At the PBEsol level, tetragonal Co3Mn in P4/mmm, no. 123 shows a density of states within about 0.2 eV of the Fermi level of 1.219 states/eV per atom, a mean Fermi velocity of 2.007 10⁵ m/s, a spin polarisation near the Fermi level of -26.43 %, a largest spin moment on one atom of 2.935 μB, a Drude plasma energy (mean over directions) of 4.422 eV and a Drude plasma energy (in the basal plane) of 4.607 eV. As measured, Co0.75Mn0.25 (alloy, Fm-3m) has an ordered moment of 0.6 μB (for Co, average moment).
According to LDA, marcasite CrSb2 has a density of states within about 0.2 eV of the Fermi level of 0.590 states/eV per atom, a spin polarisation near the Fermi level of -94.27 % and a largest spin moment on one atom of 1.913 μB. In the lab, it shows an ordered moment of 1.94 μB (marcasite/loellingite type, for Cr, 4 K, neutron diffraction).
According to PBEsol, monoclinic MnCo2Fe in C2/m, no. 12 (lattice fixed to that of FeCo2Pd) has a density of states within about 0.2 eV of the Fermi level of 1.047 states/eV per atom, a mean Fermi velocity of 2.680 10⁵ m/s, a spin polarisation near the Fermi level of -16.66 % and a largest spin moment on one atom of 2.666 μB.
At the WC level, Pt2Si in I4/mmm (+2.4% biaxial strain in the (110) plane, other dimensions held) shows a density of states within about 0.2 eV of the Fermi level of 0.262 states/eV per atom and a mean Fermi velocity of 10.32 10⁵ m/s.
At the PBEsol+SOC level, trigonal V2CaAs2 in P-3m1, no. 164 (biaxial ε∥ = +1.5%, (0001) plane) shows a density of states within about 0.2 eV of the Fermi level of 0.512 states/eV per atom.
At the MS2 level, CrB-type YSi (biaxial ε∥ = -2.4%, (100) plane) shows a density of states within about 0.2 eV of the Fermi level of 0.479 states/eV per atom and a mean Fermi velocity of 4.681 10⁵ m/s.
According to PBEsol, tetragonal Mg4Ba in I4/mmm, no. 139 has a density of states within about 0.2 eV of the Fermi level of 0.842 states/eV per atom, an elastic constant C11 of 21.35 GPa, an elastic constant C12 of 26.92 GPa, an elastic constant C13 of 24.04 GPa, an elastic constant C33 of 38.69 GPa and an elastic constant C44 of 15.66 GPa.
According to WC, SrZn5 in P6/mmm (on the lattice of CaZn5) has a density of states within about 0.2 eV of the Fermi level of 0.331 states/eV per atom.
According to PBEsol, orthorhombic Fe2Co in Fmmm, no. 69 has a density of states within about 0.2 eV of the Fermi level of 0.695 states/eV per atom, a mean Fermi velocity of 3.790 10⁵ m/s, a spin polarisation near the Fermi level of -42.08 % and a largest spin moment on one atom of 2.522 μB.
According to AM05, NiAs-type MoN has a density of states within about 0.2 eV of the Fermi level of 0.474 states/eV per atom and a mean Fermi velocity of 6.881 10⁵ m/s.
At the PBEsol level, tetragonal Au2LiK in P4/mmm, no. 123 (at 2 GPa) shows a density of states within about 0.2 eV of the Fermi level of 0.236 states/eV per atom.
At the PBE level, Ba2TiRuO6 in P4/mmm (-0.5% biaxial strain in the (001) plane) shows a density of states within about 0.2 eV of the Fermi level of 0.394 states/eV per atom and a spin polarisation near the Fermi level of 16.80 %.
According to WC, cubic RuVSi in F-43m, no. 216 has a density of states within about 0.2 eV of the Fermi level of 1.478 states/eV per atom and a mean Fermi velocity of 2.324 10⁵ m/s.
At the LDA level, orthorhombic Bi2SrBa3 in Immm, no. 71 (biaxial ε∥ = +0.75%, (010) plane) shows a density of states within about 0.2 eV of the Fermi level of 0.362 states/eV per atom.
According to RPBE, tetragonal MoReO6 in P4mm, no. 99 has a density of states within about 0.2 eV of the Fermi level of 0.169 states/eV per atom.
At the PBEsol level, cubic AgZr3 in Pm-3m, no. 221 shows a density of states within about 0.2 eV of the Fermi level of 1.303 states/eV per atom and a mean Fermi velocity of 2.850 10⁵ m/s.
According to revPBE+D3(BJ), monteponite (CdO) has a density of states within about 0.2 eV of the Fermi level of 0.038 states/eV per atom.
According to PBE, Ni4InGa in P-6m2 (remark: doubtful) has a density of states within about 0.2 eV of the Fermi level of 0.517 states/eV per atom.
According to PBEsol, La3Tl in Pm-3m (+1.2% biaxial strain in the (001) plane) has a density of states within about 0.2 eV of the Fermi level of 1.333 states/eV per atom, a mean Fermi velocity of 2.866 10⁵ m/s, an energy relative to the unstrained cell of 1.249 meV/atom and a mean in-plane stress, positive in tension of 0.625 GPa.
At the LAK level, rhombohedral Ca2P in R-3m, no. 166 ((0001) biaxial strain, ε∥ = -1.5%, ε⊥ = 0) shows a density of states within about 0.2 eV of the Fermi level of 0.441 states/eV per atom and a mean Fermi velocity of 3.873 10⁵ m/s.
According to PBE, orthorhombic Mo3V3Ta2 in Pmm2, no. 25 has a density of states within about 0.2 eV of the Fermi level of 1.050 states/eV per atom.
At the PBE level, hexagonal ReWS2Te2 in P-6m2, no. 187 shows a density of states within about 0.2 eV of the Fermi level of 0.337 states/eV per atom.
According to rev-vdW-DF2, AlB2-type ZrB2 has a density of states within about 0.2 eV of the Fermi level of 0.105 states/eV per atom.
According to PBEsol, CaTiCd4Sb4 in P2/m (-2.4% uniaxial strain along [010]) has a density of states within about 0.2 eV of the Fermi level of 0.417 states/eV per atom, a spin polarisation near the Fermi level of 78.54 %, a largest spin moment on one atom of 1.299 μB, an energy relative to the unstrained cell of 2.114 meV/atom and a uniaxial stress, positive in tension of -0.997 GPa.